Computed values

r²SCAN gives a free-standing 2D crystal of AlN an E_vac − E_CBM of 2.09 eV. DFT-LDA predicts that a free-standing 2D crystal of HfPtSe2Te2 [Pm] (number of layers: 2) has an energy of cleavage of 0.38 J/m^2. B3LYP predicts that ZrSnS4 [P2/m] has a calculated E_g^dir of 1.805 eV. GGA-PBE gives the (100) surface of LaSi2TaO8 [I-4m2] (6.9 Å film) an average nearest-neighbor distance ⟨d_NN⟩ of 1.741 angstrom, an extent of the slab's atomic coordinates along the surface normal of 6.052 angstrom and a minimum interatomic distance of 1.588 angstrom. r²SCAN gives a free-standing 2D crystal of SnBiSbTe4 [R3m] (layer number N = 1) (remark: doubtful) an IP of 5.07 eV. GGA-PBE predicts that Pt2In3Ga [P-4m2] has a N(E) within ~0.4 eV of E_F of 0.407 states/eV per atom. HSE06@PBE gives a free-standing 2D crystal of InGaSSe [R3m] (number of layers: 4) (remark: doubtful) an IP of 6.51 eV. PBE+D3(BJ) gives a sheet of HfZrSe2Te2 [C2/m] (2 layers) an energy of cleavage of 0.48 J/m^2. DFT-LDA gives a free-standing 2D crystal of Bi2Te3 [R-3m] (number of layers: 2) a calculated energy band gap of 0.47 eV. In the lab, Bi2Te3 (rhombohedral tetradymite, R-3m) shows a band gap of 0.14 eV (film, 10 layers, 300 K, ARPES). HSE06@PBE gives ordered ZnS0.75Se0.25 [Cm] a calculated energy band gap of 2.73 eV. DFT-LDA gives ordered Sc0.6In0.4N [C2/m] (remark: doubtful: it includes the strain energy of another functional's geometry) a ΔH_f of -1.34 eV per atom. GGA-PBEsol predicts that V(Hg)^{0} in LaHg2 [P6/mmm] (supercell size: 36 atoms) has a N(E) within ~0.4 eV of E_F of 0.730 states/eV per atom. HSE gives Se(Te)^{0} (next to 2 Bi and 1 Sc) in a sheet of BiScSeTe2 (supercell size: 20 atoms) a calculated maximum gap around the Fermi energy of 1.284 eV and a calculated highest occupied to lowest unoccupied eigenvalue gap of 1.284 eV. HSE06@PBE predicts that rock-salt LiI has a calculated energy band gap of 5.28 eV. As measured, it has a band gap of 5.9 eV. PBE+D3(BJ) predicts that a free-standing 2D crystal of HfTe2 [P-3m1] (number of layers: 5) has an energy of cleavage of 0.56 J/m^2. MACE-MPA-0 (machine-learned potential) predicts that InGaAlSb2As [C2] has a ΔH_f of -0.19 eV per atom. GGA-PBEsol gives a (111)-oriented CaCd3 surface [Pm-3m] (13.2 Å slab) (remark: doubtful) a N(E) within ~0.2 eV of E_F of 0.519 states/eV per atom. PET-OMAD-S (machine-learned potential) predicts that a neutral Si-on-Ti antisite in TiTaSi4 [Amm2] (30-atom cell, from the pure elements) has a ΔE_f of 3.94 eV. WC predicts that In(i)^{0} in ordered In0.5Al1.5O3 [R3] (supercell size: 40 atoms) has a calculated maximum gap around the Fermi energy of 2.373 eV and a calculated highest occupied to lowest unoccupied eigenvalue gap of 0.000 eV. PBE+D3(BJ) predicts that V(O)^{0} (site 2 of 4) in ordered Mg0.75Zn0.25O [Pm] (32-atom supercell, referenced to the pure elements) (remark: doubtful: it includes the strain energy of another functional's geometry) has a ΔE_f of 5.50 eV. GGA-PBE gives Lu(Y) in YNbO4 [P2/c] (1/4 substitution) a calculated maximum gap around the Fermi energy of 3.437 eV and a calculated highest occupied to lowest unoccupied eigenvalue gap of 3.437 eV. When undoped YNbO4 (C2/c) is measured, the band gap is 4.1 eV (powder, absorption edge and luminescence excitation). PET-OMAD-S (machine-learned potential) gives a (010)-oriented ordered In0.6Ga0.4As surface [Cm] (4.2 Å slab) a surface formation energy of 0.49 J/m^2. r²SCAN predicts that La(Ba) in Ba2NbRuO6 [Fm-3m] (1/8 substitution) has a net μ_spin per cell of 2.999 Bohr magnetons and a largest local magnetic moment (spin contribution) of 0.491 Bohr magnetons. GGA-PBEsol gives a (001) slab of stishovite (SiO2) (6.7 Å slab) a calculated energy band gap of 2.36 eV. When bulk SiO2 (P42/mnm) is measured, the optical gap is 8.75 eV (single crystal, 290 K, optical absorption threshold).